Q: What does PBE+D3 give for Au1 Cu1 In4 Sn4 (C2, no. 5) (ε_biax = -0.75% in the (001) plane) (remark: doubtful: the k-mesh, or the interpolation on it, may be too coarse)?
A: The density of states within about 0.2 eV of the Fermi energy is 0.382 states/eV per atom.

Q: What does SevenNet-l3i5 (machine-learned potential) give for Cu3Au-type MnZn3 (with the lattice vectors of TiZn3)?
A: The polycrystalline longitudinal sound velocity is 3.373 km/s, the polycrystalline shear wave velocity is 1.551 km/s and the Debye temperature derived from elastic moduli is 210.4 K.

Q: What does AM05 give for body-centered cubic Rb?
A: The density of states within about 0.2 eV of the Fermi energy is 0.899 states/eV per atom, the ⟨vF⟩ is 7.378 10⁵ m/s, the polarization-averaged intraband plasma energy is 3.740 eV and the orientation-averaged ρλ product is 25.68 10⁻¹⁶ Ω m².
When it is measured, the plasma energy is 3.65 eV (from optical plasma edge, core polarisation neglected).

Task: estimate the GFN1-xTB (tight binding) result for Ge5 Si1 (P3m1, no. 156) (remark: without LO-TO splitting).
Answer: highest phonon wavenumber at q = 0 (without LO–TO splitting) 317 1/cm

Q: What does PBE+D3(BJ) give for InS (R3m)?
A: The volume per atom is 26.2 Å³/atom.
When InS (Pnnm) is measured, the volume is 23.29 Å³/atom (diffraction).

Q: What does PW91 give for a freestanding sheet of Mo1 S2 Se2 W1 (strained +2.25% along both in-plane axes)?
A: The reciprocal of the direction-averaged inverse hole effective mass is 2.309 m0, the energy difference ΔE with respect to the unstrained lattice is 13.37 meV/atom and the mean in-plane stress (σxx + σyy)/2 (negative in compression) is 3.130 N/m.

Task: estimate the PBEsol result for B1 YAs.
Answer: volume per atom 23.7 Å³/atom
Experimentally, YAs (Fm-3m) has a volume of 24.21 Å³/atom (diffraction).

Q: What does PET-OMat-S+D3(BJ) (machine-learned potential) give for S1 Se1 Si1 (P3m1, no. 156)?
A: The C44 is 9.65 GPa and the VRH Poisson's ratio is 0.284.

Q: What does LDA give for Ba1 K1 O6 Ti2 (P4/mmm, no. 123) ((001) biaxial strain, ε∥ = +2.4%, ε⊥ = 0)?
A: The mean nearest-neighbour (NN) spacing is 2.138 Å, the minimum first-shell coordination distance d_min of K is 2.817 Å and the d_max from K to its first coordination shell is 2.832 Å.

Q: What does LDA give for C1 Ge2 Si3 (P3m1, no. 156)?
A: The volume per atom is 17.1 Å³/atom.

Task: estimate the PET-OMAD-S (machine-learned potential) result for ZrTi2NbSi8 (Amm2).
Answer: bulk modulus 137 GPa

Q: What does PBE+D3(BJ) give for Cl3 I3 La2 (Amm2, no. 38)?
A: The lowest zone-center optical phonon frequency (negative if imaginary) is 54.09 1/cm and the ⟨ε∞⟩ is 5.079.